Computed values

mBJ predicts that Al5N6Sc (C2/m, monoclinic) has a calculated band gap of 3.65 eV.

r²SCAN0 predicts that Al2InO6Sc (R3, rhombohedral) (on the lattice of ScInGa2O6) has a calculated band gap of 5.74 eV.

GW (G0W0 from PBE) predicts that K2TaNbO6 (R3m) has a calculated band gap of 3.51 eV. In the lab, KTa0.5Nb0.5O3 (alloy) shows a band gap of 3.6 eV.

HSE06@PBE gives ordered K0.75Rb0.25F (Cmmm, orthorhombic) a calculated band gap of 7.88 eV.

B3LYP predicts that HfGeO4 (Pmmn) has a calculated band gap of 2.97 eV.

DFT-PBEsol gives CdGa4MgO8 (F-43m, cubic) (-1% uniaxial strain along [110]) a calculated band gap of 2.27 eV.

GW (G0W0 from PBE) gives Al2CO (P-6m2) (at 3 GPa) a calculated band gap of 3.38 eV.

rSCAN predicts that ClIn2P (P-6m2, hexagonal) has a calculated band gap of 0.73 eV.

GLLB-SC predicts that spinel LiNbO4Zn (+1.6% uniaxial strain along [001]) has a calculated band gap of 5.27 eV.

r²SCAN+D3(BJ) gives ordered InSe0.25S0.75 (P1, triclinic) (+0.75% biaxial strain in the (001) plane) a calculated band gap of 1.61 eV.

HSE06@PBE predicts that CdMg3S2Te2 (Cmm2) has a calculated band gap of 2.08 eV.

HSE06@PBE predicts that TlSe-type InS2Tl (I4/mcm, tetragonal) (+4.5% shear strain between [001] and [100]) has a calculated band gap of 1.44 eV. Experimentally, unstrained InS2Tl (layered, C2/c) has a band gap of 2.28 eV (fundamental absorption edge).

LDA (VWN) predicts that orthorhombic GeSe has a calculated band gap of 0.57 eV. In the lab, GeSe (Pnma) shows a band gap of 1.16 eV (orthorhombic).

DFT (r2SCAN) gives ordered Si0.5Ge0.5 (Cm, monoclinic) (+1.6% biaxial strain in the (010) plane, other dimensions held) a calculated band gap of 0.63 eV. As measured, Si0.5Ge0.5 (alloy, amorphous) has an optical gap of 1.45 eV (film, hydrogenated a-Si,Ge:H, about 50 at.% Ge, glow discharge, Tauc plot).

LDA (VWN) predicts that AuMn4Zn3 (P4/mmm, tetragonal) (-0.5% uniaxial strain along [100]) has a calculated band gap of 0.00 eV.

HSE06@PBE gives GaInTe4Zn (C2, monoclinic) (+3% biaxial strain in the (001) plane) a calculated band gap of 1.33 eV.